Compound	Symmetry	Method	Volume [Å³ per atom]	measured
stillwellite (CeSiBO5)	P31	r2SCAN+U	11.4	volume 11.34 Å³/atom (diffraction)
monoclinic CuScSeS	C2/m	DFT (r2SCAN)	19.6	-